Q: What does r²SCAN+rVV10 give for AsC₆F₉Sb₂ [P1]?
A: The theoretical Eg is 0.00 eV.

Task: estimate the DFT-HSE06 result for Ba₂Br₃Se [P1̄].
Answer: theoretical Eg 3.07 eV

Task: estimate the r²SCAN+rVV10 result for CsHS₂V₂ [P3̄m1].
Answer: E_form -0.80 eV per atom

Task: estimate the DFT-r2SCAN result for U2Ni3Be [P63/mmc].
Answer: magnetization M 0.00 μB/atom

Q: What does DFT-r2SCAN give for B₂Mg₃N₄ [Ccce]?
A: The cell volume per atom is 14.4 Å^3/atom.

Task: estimate the r²SCAN+U result for CrLu₂MnO₇ [P4₁] (remark: the magnetic order is undecided).
Answer: magnetization M 0.45 μB/atom

Task: estimate the DFT-r2SCAN result for H₂NaO₄P [Fdd2].
Answer: cell volume per atom 9.9 Å^3/atom
When H2NaO4P (P21/c) is measured, the volume is 10.51 Å³/atom (diffraction).

Task: estimate the DFT-HSE06 result for F₃Ni [C2/c].
Answer: electronic band gap at the HSE06 level 1.78 eV